Calculated properties

bct carbon(101) surface [I4/mmm, #139], 10.8-Å-thick slab passivated with hydrogen by DFT-LDA → ionization potential 3.18 eV
rhombohedral cobalt aluminide(10-10) surface [R-3m, #166], 3.9 Å thick film by DFT (PBE) → net magnetic moment μ 0.43 Bohr magnetons per atom
MnBi2Te4, Ge substituting for Mn in a sheet, 1 in 4 by DFT-LDA (remark: doubtful: it includes the strain energy of another functional's geometry) → energy of substitution -0.89 eV
monoclinic GeSi₂N₄ [P2₁/m, #11] by revPBE → theoretical E_g 3.79 eV
rhombohedral RbLi₆BiO₆ [R-3m, #166], V(O)× defect, periodic cell with 28 atoms by HSE06@PBE → theoretical energy gap between occupied and unoccupied states 1.604 eV
wurtzite zinc telluride(10-10) surface, 11.3 Å thick film by PW91 → theoretical E_g 1.55 eV [lab value: ZnTe (P63mc): band gap = 2.3 eV (nanostructure, micro-photoluminescence of single nanowires at room temperature)]
monoclinic TiWAl₆ [C2/m, #12] by AM05 → density of electronic states g(E) within roughly 0.4 eV on either side of the Fermi level 0.308 states/eV per atom
Ta2V3Mn [R-3m], Fe substituting for V, 1 in 12 by DFT (PBEsol) → energy of substitution -0.06 eV
rhombohedral VMoC₂(10-10) surface [R-3m, #166], 3.5 Å thick film by DFT (PBEsol) → surface energy γ 2.72 J/m2
triclinic YIn₂Ga₉N₁₂ [P1, #1] by DFT (PBE) → mean Y–neighbor distance (4 nearest neighbors) 2.203 Å
Fe3Pt3Sb2As [P-6] by DFT (PBE) → atomic volume 16.4 Å³/atom
rhombohedral ordered In₀.₅Al₀.₅P₀.₅As₀.₅(11-20) surface [R3m, #160], 8.2 Å thick film by DFT (PBE) → E_vac − E_CBM 3.95 eV
PTaC₂, ultrathin sheet by RPBE (remark: doubtful) → WF 5.58 eV
Mg3Zn2O5 [I4/mmm] by B3LYP → theoretical smallest direct gap 5.323 eV
Ta3NbS7Se [P3m1], Cl substituting for Se, 1 in 4 by r2SCAN+D3(BJ) (remark: doubtful: the cells may differ in a second way, such as a distortion that only some of them made, so their differences needn't come from the stated change) → density of electronic states g(E) within roughly 0.4 eV on either side of the Fermi level 0.517 states/eV per atom
cubic Ta₃Mo [Fm-3m, #225] by PET-MAD-S 1.6 (machine-learned potential) → K_0 161 GPa
L12 Ni₃Fe(111) surface, 4.0 Å thick film by DFT-LDA → net magnetic moment μ 1.15 Bohr magnetons per atom
monoclinic ordered SnS₁.₅Se₀.₅ [C2/m, #12] by PBE+D3(BJ) → theoretical smallest direct gap 1.021 eV
rock-salt zinc oxide(001) surface [Fm-3m, #225], 6.4 Å thick film by DFT (PBEsol) → E_vac − E_CBM 4.38 eV [lab value: ZnO (P63mc): electron affinity = 4.3 eV]
tetragonal ordered Hf₀.₅Ti₀.₅N(110) surface [P4/mmm, #123], 4.4 Å thick film by RPBE → theoretical E_g 0.00 eV
bismuth selenide, ultrathin sheet by HSEsol → theoretical widest DOS gap near the Fermi level E_F 1.392 eV, theoretical energy gap between occupied and unoccupied states 1.392 eV
orthorhombic CoFe(001) surface [Imma, #74], 15.9 Å thick film by DFT (PBEsol) → WF 5.02 eV
monoclinic CsSrGa₄H₄ [P2/m, #10] by AM05 → density of electronic states g(E) within roughly 0.4 eV on either side of the Fermi level 0.177 states/eV per atom
TiNbO4 [I-4m2], (100) surface, 3.9 Å film by DFT (PBEsol) → WF 4.22 eV